Compound & Space group & System & Functional & Remark & Result & experiment \\
\hline
Ca$_{2}$RhAgGa & Imm2, no. 44 & - & DFT (PBEsol) & - & Debye temperature from elastic constants 269.0 K & - \\
SrGaAlS$_{4}$ & P4/nbm, no. 125 & - & r2SCAN+D3(BJ)-ATM & - & static ε$_{r}$ 8.3 & - \\
KLiSe & P-6m2, no. 187 & lattice fixed to that of KLiS & DSH & - & calculated energy gap 4.33 eV & - \\
PtTeO$_{4}$ & I-4, no. 82 & - & SCAN & - & V/N 14.8 Å³/atom & - \\
wolframite-type NiMoO$_{4}$ & - & -1% biaxial strain parallel to (010) & hybrid DFT (HSE06) & not the ground state & longest Ni–neighbour distance in the first coordination sphere 2.116 Å; strain along the (010) plane normal 0.976 % & - \\
NiZrF$_{6}$ & R-3, no. 148 & - & DFT (PBEsol) & - & formation enthalpy -2.94 eV/atom & - \\
LiCuGa$_{2}$Se$_{2}$S$_{2}$ & C2, no. 5 & -2.4% biaxial strain parallel to (010) & DFT (r2SCAN) & - & calculated energy gap 1.72 eV & - \\
LaZn$_{2}$GaAl & Imm2, no. 44 & - & rMS-RPBEl & - & near-Fermi-level density of states (DOS, window half-width ≈ 0.2 eV) 0.278 states/eV per atom & - \\
GaB2P3 & P3m1 & at 8 GPa & B3PW91 & - & calculated min. direct gap 2.607 eV & - \\
ScRhCd$_{4}$ & F-43m, no. 216 & - & DFT (PBEsol) & - & shear modulus (VRH average) 47.11 GPa; Hill-averaged Young's modulus 122.5 GPa; C$_{11}$ 170.9 GPa; C$_{12}$ 67.83 GPa; C$_{44}$ 44.36 GPa; Γ-point frequency of the computational cell's topmost phonon branch 288.2 cm^-1 & - \\
HfNi2Ga & Fm-3m & - & DFT (r2SCAN) & - & near-Fermi-level density of states (DOS, window half-width ≈ 0.2 eV) 0.666 states/eV per atom; mean magnitude of the group velocity on the Fermi surface 3.717 10⁵ m/s; unscreened plasma energy averaged over polarisation directions 4.372 eV; orientation-averaged ρλ product 10.21 10⁻¹⁶ Ω m² & - \\
Fe$_{3}$Ge & Fm-3m, no. 225 & - & hybrid DFT (HSE06) & without LO-TO splitting & highest Γ-point phonon frequency 296 cm^-1 & - \\
Al$_{3}$AsSb$_{2}$ & I-4m2, no. 119 & - & DD-RSH-CAM & - & calculated min. direct gap 1.527 eV & - \\
monoclinic Cu$_{2}$SiS$_{3}$ & - & - & PBE0 & - & calculated min. direct gap 3.232 eV & band gap 2.56 eV (powder) \\
TiFe$_{2}$Co$_{2}$Au & Imm2, no. 44 & (001) plane strained biaxially by +2%, remaining dimensions unchanged & DFT (r2SCAN) & doubtful & lowest optical-branch frequency at the BZ center (negative for an imaginary mode) 103.5 cm^-1 & - \\
Au2CuSn & R3m & - & vdW-DF-cx & - & calculated energy gap 0.00 eV & - \\
LaGa$_{6}$Al & P4/mmm, no. 123 & - & PET-MAD-S 1.6 (machine-learned potential) & - & C$_{44}$ 42.03 GPa; polycrystalline Poisson's ratio ν (Hill average) 0.346; longitudinal wave speed c$_{L}$ in a polycrystal 4.155 km s⁻¹; polycrystalline transverse sound velocity 2.015 km s⁻¹; Debye temperature from elastic constants 249.3 K & - \\
MgAu$_{2}$Sn & Fm-3m, no. 225 & - & hybrid DFT (HSE06) & - & formation enthalpy -0.29 eV/atom & - \\
SrAuSi & I-4m2, no. 119 & - & DFT (r2SCAN) & - & density ρ 7.101 g/cm3; mean nearest-neighbour distance 2.726 Å; unit cell dimension a 4.404 Å; unit-cell parameter c 15.08 Å; average Au-site bond length (3 nearest neighbors) 2.602 Å & - \\
10H-ZnS & P6$_{3}$mc, no. 186 & +1.5% biaxial strain parallel to (11-20) & DD-r2SCANH & - & calculated min. direct gap 3.777 eV & unstrained ZnS (sphalerite, F-43m): band gap 3.6 eV (at Γ) \\
ordered Mg$_{0.2}$Zn$_{0.8}$O & R-3m, no. 166 & - & DFT (PBEsol) & - & calculated energy gap 1.38 eV & Mg0.2Zn0.8O (wurtzite, P63mc): band gap 3.58 eV (film, 300 K, UV-Vis transmittance and reflectance) \\
BaPt$_{2}$Zn$_{2}$ & I4/mmm, no. 139 & - & DFT-LDA & - & near-Fermi-level density of states (DOS, window half-width ≈ 0.2 eV) 0.381 states/eV per atom & - \\
ordered ScAl$_{0.25}$Ga$_{0.75}$ & Cm, no. 8 & - & SG4 & - & V/N 19.2 Å³/atom & - \\
AlSiO$_{3}$ & P-31m, no. 162 & - & DFT (PBEsol) & - & mean clamped-ion dielectric constant 3.154; n$_{∞}$ (orientational average) 1.776; birefringence Δn (n$_{e}$ − n$_{o}$) 0.024 & - \\